We ran r²SCAN on scandium aluminate (ScAlO3) (R3c, no. 161) and found that its elastic stiffness coefficient c13 is 98.48 GPa, its elastic stiffness coefficient c33 is 264.0 GPa, its elastic stiffness coefficient c44 is 109.2 GPa, its ν_VRH is 0.263, its speed of sound (longitudinal, polycrystalline) is 9.152 km s⁻¹ and its speed of sound (shear waves, polycrystal) is 5.189 km s⁻¹. Experimentally, ScAlO3 (perovskite, Pnma) has a longitudinal speed of sound of 10.08 km/s (isotropic aggregate) and a transverse speed of sound of 5.72 km/s (isotropic aggregate).
When HfZrSi2S8 (I-4m2) is calculated with PBEsol, the elastic stiffness coefficient c13 is 62.00 GPa, the elastic stiffness coefficient c33 is 234.5 GPa, the elastic stiffness coefficient c44 is 47.90 GPa, the ν_VRH is 0.294, the speed of sound (longitudinal, polycrystalline) is 6.193 km s⁻¹ and the speed of sound (shear waves, polycrystal) is 3.348 km s⁻¹.
We ran rev-vdW-DF2 on α-Ti (P63/mmc) and found that its elastic stiffness coefficient c13 is 82.84 GPa, its elastic stiffness coefficient c33 is 193.1 GPa, its elastic stiffness coefficient c44 is 37.37 GPa, its ν_VRH is 0.349, its speed of sound (longitudinal, polycrystalline) is 6.053 km s⁻¹ and its speed of sound (shear waves, polycrystal) is 2.917 km s⁻¹. When Ti (P63/mmc) is measured, the C13 is 69 GPa (α, hexagonal close-packed, single crystal, 298 K, adiabatic), the C33 is 180.7 GPa (α, hexagonal close-packed, single crystal, 298 K, adiabatic), the C44 is 46.7 GPa (single crystal, 300 K), the Poisson's ratio is 0.34 (>99% purity), the longitudinal speed of sound is 6000 m/s (mean value) and the transverse speed of sound is 3182 m/s (293 K).
When WC (P63mc) is calculated with rev-vdW-DF2, the elastic stiffness coefficient c13 is 223.8 GPa, the elastic stiffness coefficient c33 is 583.1 GPa, the elastic stiffness coefficient c44 is 36.65 GPa, the ν_VRH is 0.390, the speed of sound (longitudinal, polycrystalline) is 5.254 km s⁻¹ and the speed of sound (shear waves, polycrystal) is 2.233 km s⁻¹. In the lab, WC (P-6m2) shows a longitudinal speed of sound of 7060 m/s, or 7.06 km/s (ceramic, hot-pressed armor-grade) and a transverse speed of sound of 4.4 km/s (ceramic, 98.5% dense, sound velocity measurement). In the lab, WC (hexagonal, P-6m2) shows a Poisson's ratio of 0.22.
We ran PBEsol on TaC (P-6m2) (on the lattice of MoC) and found that its elastic stiffness coefficient c13 is 250.8 GPa, its elastic stiffness coefficient c33 is 1048 GPa, its elastic stiffness coefficient c44 is 134.7 GPa, its ν_VRH is 0.315, its speed of sound (longitudinal, polycrystalline) is 6.780 km s⁻¹ and its speed of sound (shear waves, polycrystal) is 3.524 km s⁻¹. In the lab, unstrained TaC (face centered cubic, Fm-3m) shows a Poisson's ratio of 0.24.
When K5ClBr4 (I4/mmm) is calculated with PBEsol+D3, the elastic stiffness coefficient c13 is 4.48 GPa, the elastic stiffness coefficient c33 is 38.34 GPa, the elastic stiffness coefficient c44 is 4.85 GPa, the ν_VRH is 0.277, the speed of sound (longitudinal, polycrystalline) is 3.152 km s⁻¹ and the speed of sound (shear waves, polycrystal) is 1.751 km s⁻¹.
When YAlN2 (R-3m, no. 166) is calculated with PBEsol, the elastic stiffness coefficient c13 is 97.39 GPa, the elastic stiffness coefficient c33 is 419.3 GPa, the elastic stiffness coefficient c44 is 107.8 GPa, the ν_VRH is 0.282, the speed of sound (longitudinal, polycrystalline) is 7.934 km s⁻¹ and the speed of sound (shear waves, polycrystal) is 4.372 km s⁻¹.
We ran PBEsol on ZrSi4C5 (I-4, no. 82) and found that its elastic stiffness coefficient c13 is 152.0 GPa, its elastic stiffness coefficient c33 is 310.4 GPa, its elastic stiffness coefficient c44 is 124.4 GPa, its ν_VRH is 0.288, its speed of sound (longitudinal, polycrystalline) is 9.271 km s⁻¹ and its speed of sound (shear waves, polycrystal) is 5.055 km s⁻¹.
When molybdenum phosphide (MoP) (P-6m2, no. 187) is calculated with PBEsol, the elastic stiffness coefficient c13 is 166.6 GPa, the elastic stiffness coefficient c33 is 512.6 GPa and the elastic stiffness coefficient c44 is 183.8 GPa.
When Al5P4Bi (I-4, no. 82) is calculated with PBEsol, the elastic stiffness coefficient c13 is 57.63 GPa, the elastic stiffness coefficient c33 is 112.7 GPa and the elastic stiffness coefficient c44 is 52.32 GPa.
When ordered Na0.5Li0.5Ta0.5Nb0.5O3 (R3, no. 146) is calculated with LDA, the elastic stiffness coefficient c13 is 77.73 GPa, the elastic stiffness coefficient c33 is 239.5 GPa, the elastic stiffness coefficient c44 is 69.91 GPa, the ν_VRH is 0.245, the speed of sound (longitudinal, polycrystalline) is 6.080 km s⁻¹ and the speed of sound (shear waves, polycrystal) is 3.533 km s⁻¹.
We ran LDA on NaLiCl2 (P4/mmm) and found that its elastic stiffness coefficient c13 is 14.82 GPa, its elastic stiffness coefficient c33 is 74.38 GPa, its elastic stiffness coefficient c44 is 16.73 GPa, its ν_VRH is 0.247, its speed of sound (longitudinal, polycrystalline) is 5.264 km s⁻¹ and its speed of sound (shear waves, polycrystal) is 3.051 km s⁻¹.
When InAlO3 (R-3c, no. 167) is calculated with PBEsol, the elastic stiffness coefficient c13 is 95.48 GPa, the elastic stiffness coefficient c33 is 304.4 GPa, the elastic stiffness coefficient c44 is 93.04 GPa, the ν_VRH is 0.328, the speed of sound (longitudinal, polycrystalline) is 6.868 km s⁻¹ and the speed of sound (shear waves, polycrystal) is 3.474 km s⁻¹.
We ran PBE on YSc2InN4 (I-4m2, no. 119) and found that its elastic stiffness coefficient c13 is 108.4 GPa, its elastic stiffness coefficient c33 is 307.8 GPa, its elastic stiffness coefficient c44 is 130.3 GPa, its ν_VRH is 0.225, its speed of sound (longitudinal, polycrystalline) is 7.610 km s⁻¹ and its speed of sound (shear waves, polycrystal) is 4.533 km s⁻¹.
We ran PBE on GaB5P6 (P31m, no. 157) and found that its elastic stiffness coefficient c13 is 30.25 GPa, its elastic stiffness coefficient c33 is 378.1 GPa and its elastic stiffness coefficient c44 is 105.9 GPa.
We ran PBEsol on CoCuAl2 (P4/mmm, no. 123) and found that its elastic stiffness coefficient c13 is 135.5 GPa, its elastic stiffness coefficient c33 is 220.1 GPa, its elastic stiffness coefficient c44 is 125.2 GPa, its Drude plasma energy ħω_p averaged over directions is 5.424 eV, its basal-plane Drude plasma energy ħω_p is 5.798 eV and its unscreened plasma frequency along c is 4.587 eV.
We ran r²SCAN on YScN2 (P4/mmm, no. 123) and found that its elastic stiffness coefficient c13 is 94.99 GPa, its elastic stiffness coefficient c33 is 372.2 GPa, its elastic stiffness coefficient c44 is 148.1 GPa, its ν_VRH is 0.195, its speed of sound (longitudinal, polycrystalline) is 8.590 km s⁻¹ and its speed of sound (shear waves, polycrystal) is 5.288 km s⁻¹.
When Ca4AsBiO (I4mm) is calculated with PBE, the elastic stiffness coefficient c13 is 22.68 GPa, the elastic stiffness coefficient c33 is 80.57 GPa and the elastic stiffness coefficient c44 is 29.97 GPa.
We ran r²SCAN on CuAu-type LiBi and found that its elastic stiffness coefficient c13 is 19.13 GPa, its elastic stiffness coefficient c33 is 50.91 GPa, its elastic stiffness coefficient c44 is 6.03 GPa, its ν_VRH is 0.334, its speed of sound (longitudinal, polycrystalline) is 2.761 km s⁻¹ and its speed of sound (shear waves, polycrystal) is 1.378 km s⁻¹.
When CdZn3S3Se (P3m1) is calculated with PBEsol, the elastic stiffness coefficient c13 is 44.17 GPa, the elastic stiffness coefficient c33 is 132.2 GPa, the elastic stiffness coefficient c44 is 22.31 GPa, the ν_VRH is 0.329, the speed of sound (longitudinal, polycrystalline) is 4.722 km s⁻¹ and the speed of sound (shear waves, polycrystal) is 2.383 km s⁻¹.
We ran LDA on ordered ZnS0.4Se0.2Te0.4 (I-4m2, no. 119) and found that its elastic stiffness coefficient c13 is 67.56 GPa, its elastic stiffness coefficient c33 is 97.80 GPa, its elastic stiffness coefficient c44 is 35.84 GPa, its ν_VRH is 0.347, its speed of sound (longitudinal, polycrystalline) is 4.579 km s⁻¹ and its speed of sound (shear waves, polycrystal) is 2.214 km s⁻¹.
When Cu2ScGaO4 (P-3m1, no. 164) is calculated with AM05+U, the elastic stiffness coefficient c13 is 99.30 GPa, the elastic stiffness coefficient c33 is 422.0 GPa, the elastic stiffness coefficient c44 is 20.18 GPa, the ν_VRH is 0.354, the speed of sound (longitudinal, polycrystalline) is 6.264 km s⁻¹ and the speed of sound (shear waves, polycrystal) is 2.978 km s⁻¹.
When Be2AsI (P3m1, no. 156) is calculated with r2SCAN+D3(BJ), the elastic stiffness coefficient c13 is 3.45 GPa, the elastic stiffness coefficient c33 is 36.98 GPa, the elastic stiffness coefficient c44 is 7.43 GPa and the ν_VRH is 0.249.
We ran PBEsol on Zn2AsH (P4/mmm, no. 123) and found that its elastic stiffness coefficient c13 is 57.78 GPa, its elastic stiffness coefficient c33 is 140.0 GPa, its elastic stiffness coefficient c44 is 29.91 GPa, its ν_VRH is 0.356, its speed of sound (longitudinal, polycrystalline) is 4.421 km s⁻¹ and its speed of sound (shear waves, polycrystal) is 2.088 km s⁻¹.